First-principles data

the lithium yttrium niobium nitride Li4YNbN4 (P2/m, no. 10) was studied in DFT-r2SCAN (remark: doubtful), where its average electron effective mass equals 0.59 m₀.

Within AM05, BiMnO2S (P4mm, no. 99) is found to have a magnetic moment per atom of 0.80 μ_B/atom.

the lithium niobium bismuth selenide Li2NbBiSe6 (R-3, no. 148) (at 1.5 GPa) was studied in DFT-PBEsol, where its dilatation ΔV/V equals -3.656 %.

VNbS2Se2 (P-6m2, no. 187) (at 1.5 GPa) was studied in PBE+D3(BJ), where its DOS within ~0.2 eV of EF equals 0.548 states/eV per atom, its spin polarisation in the vicinity of the Fermi level equals 0.94 % and its highest spin moment of any atom equals 0.870 μB.

the hafnium zirconium niobium nitride Hf2Zr3NbN6 (P3m1, no. 156) was studied in PET-OMat-S (machine-learned potential), where its elastic modulus C44 equals 113.0 GPa, its ν (Hill average) equals 0.261, its speed of sound (longitudinal, polycrystalline) equals 6.758 km/s, its polycrystalline transverse sound velocity equals 3.841 km/s and its Debye temperature from elastic wave velocities equals 558.9 K.

LaPb2TaO6 (C2/m) was studied in DFT-PBEsol, where its orientationally averaged effective hole mass (harmonic average) equals 0.821 m₀.

TaSiC2 (P3m1, no. 156) (at 1.5 GPa) was studied in DFT-PBEsol, where its DOS within ~0.4 eV of EF equals 0.305 states/eV per atom.

Within MACE-MPA-0 (machine-learned potential), In3GaSb4 (Cm) (-0.5% biaxial strain in the (001) plane) is found to have an elastic strain energy of 0.339 meV per atom and a ⟨σ∥⟩ (tension positive) of -0.319 GPa.

When SiO2 (P3221) is measured, the volume is 13.03 Å³/atom (diffraction). alpha-quartz SiO2 was studied in PET-OMAD-S (machine-learned potential), where its atomic volume equals 12.9 Å^3/atom.

beta-MnO2 (-1.2% biaxial strain in the (001) plane) was studied in DFT-PBEsol, where its relative change in the (001) interplanar spacing equals 0.890 %.

TaWS3Se (P3m1, no. 156) was studied in DFT (LDA) (remark: doubtful: it includes the strain energy of another functional's geometry), where its E_form equals -1.00 eV per atom.

Hg2Cd2O3Se (P4/mmm, no. 123) (on the lattice of Hg2Cd2O3S) was studied in DFT-PBEsol, where its DOS within ~0.2 eV of EF equals 0.127 states/eV per atom.

Within PET-OMAD-S+D3(BJ) (machine-learned potential), an isolated sheet of ordered In0.5Ga0.5Se (remark: without LO-TO splitting) is found to have a highest optical phonon frequency at Γ of 270 cm-1.

ordered ReS1.5Te0.5 (P3m1, no. 156) was studied in PBE+D3(BJ), where its atomic volume equals 18.6 Å^3/atom.

Hg2Be3S4Se (R3m, no. 160) was studied in WC, where its theoretical Eg equals 0.00 eV.

Within DFT-PBEsol, ordered Ba0.5Sr0.5HfO3 (R3m, no. 160) (remark: doubtful) is found to have an orientationally averaged effective hole mass (harmonic average) of 1.266 m₀.

Within optB86b-vdW, In2PSb (R3m) (at 4 GPa) (remark: doubtful) is found to have a DOS within ~0.2 eV of EF of 0.038 states/eV per atom.

Within PBE+U, the cobalt cadmium oxide Co5CdO8 (F-43m, no. 216) is found to have an atomic volume of 10.2 Å^3/atom.

Within DFT (LDA), the lead calcium titanium oxide PbCaTi2O6 (P4/mmm, no. 123) is found to have a theoretical density of 6.394 g/cm³, a mean nearest-neighbour distance of 2.071 angstrom, an a-axis length of 3.847 angstrom, a unit-cell parameter c of 7.704 angstrom and a mean Pb-site bond distance (CN = 12) of 2.762 angstrom.

Within r²SCAN+D3(BJ)-ATM, Ba2AlTaO6 (P4/mmm) is found to have an atomic volume of 12.8 Å^3/atom.

the barium oxide BaO (P4/nmm, no. 129) (on the lattice of PbO) was studied in DFT-r2SCAN, where its orientationally averaged effective hole mass (harmonic average) equals 1.512 m₀.

Within DFT (LDA), CdHgNi4O8 (F-43m) is found to have a DOS within ~0.4 eV of EF of 0.656 states/eV per atom, a spin polarisation in the vicinity of the Fermi level of 37.36 % and a highest spin moment of any atom of 0.459 μB.

K2NiGe2O6 (C2221, no. 20) was studied in PBE+U, where its a-axis length equals 6.460 angstrom, its unit cell dimension b equals 10.19 angstrom and its unit-cell parameter c equals 10.84 angstrom.

intermetallic Sm2Ni2Cd (P4/mbm, no. 127) was studied in DFT-PBE, where its a-axis length equals 7.410 angstrom and its unit-cell parameter c equals 3.812 angstrom.